Calculated properties

1. B3MnNb [Cmcm, No. 63]: DFT-r2SCAN net moment 0.00 μB per atom
2. hawleyite (cadmium sulfide): DFT-HSE06 calculated least direct gap 2.14 eV [lab value: band gap 2.42 eV (sphalerite, 298 K)]
3. SrGaAsO [P63mc]: DFT-HSE06 calculated band gap 2.15 eV
4. Ge2Pd2Sr [I4/mmm, No. 139], u: 1.0, j: 0.12, double counting: fixed, bands: r2scan, kelvin: 600: r²SCAN+DMFT at 600 K with U = 1 eV, J = 0.12 eV and a fixed double counting, paramagnetic paramagnet's gap by DMFT 0.0 eV, mass enhancement by DMFT 1.00, paramagnet's largest lasting local moment along one axis by DMFT 0.01 μB, largest instantaneous local moment along one axis by DMFT 0.743 μB [lab value: Ge2Pd2Sr (I4/mmm): band gap 0 eV (a metal, no gap)]
5. Ca2Ga3Ni [Cm, No. 8]: DFT-r2SCAN calculated band gap 0.00 eV
6. rhombohedral barium titanate [R3m, No. 160], (10-10) slab: DFT-r2SCAN surface energy 1.00 J/m²
7. LiS8Y6 [Fm-3m, No. 225]: DFT-r2SCAN volume 22.0 Å³ per atom
8. HoS [Fm-3m]: r²SCAN+rVV10 volume 20.3 Å³ per atom [lab value: volume 20.36 Å³/atom (diffraction)]
9. Mg4Pd3 [R-3, No. 148]: DFT-r2SCAN volume 16.4 Å³ per atom
10. AlInMgTe4 [I-4, No. 82]: DFT-r2SCAN shear modulus 15 GPa, Young's modulus 39 GPa
11. SSeSi [Ima2, No. 46]: r²SCAN+rVV10 energy of formation -0.61 eV per atom
12. Al4KNa3O16Si4 [P2_1, No. 4]: r²SCAN+rVV10 net moment 0.00 μB per atom